Simulation summary

Within rigid-ion Morse (force field), tetragonal CaTiO3 in I4/mcm (-2% biaxial strain in the (001) plane) is found to have an E_strained − E_unstrained of 8.355 meV atom⁻¹ and a mean in-plane normal stress in the tension-positive convention of -6.119 GPa.
Within TPSS, Mg2SnSiN4 in I-4 is found to have a CBM effective mass of 0.25 m0.
Within DFT (LDA), PbMgS2 in R3m, rhombohedral (under 8 GPa pressure) is found to have a ΔV/V of -13.42 %.
Within MACE-MPA-0 (machine-learned potential), Sc2Ru3Ni3C2 in P-4m2, tetragonal is found to have an atomic volume of 12.6 A^3/atom.
Within DFT-PBEsol, Nb5Al2C3 in R-3m, rhombohedral is found to have a ΔH_f of -0.62 eV per atom.
Mo2Se3Te in P3m1, trigonal ((0001) biaxial strain, ε = +1%) was studied in PBE+D3(BJ), where its harmonic average of the effective mass of holes over crystal directions equals 1.032 m0, its E_strained − E_unstrained equals 2.459 meV atom⁻¹ and its mean in-plane normal stress in the tension-positive convention equals 1.976 GPa.
Al8C3N4 in R-3m was studied in DFT-PBEsol, where its atomic volume equals 11.0 A^3/atom. Experiment gives Al8C3N4 (R-3m) a volume of 10.93 Å³/atom (diffraction).
Within DFT-PBEsol, Hf2N2Se in P-3m1, trigonal is found to have a CBM effective mass of 0.41 m0.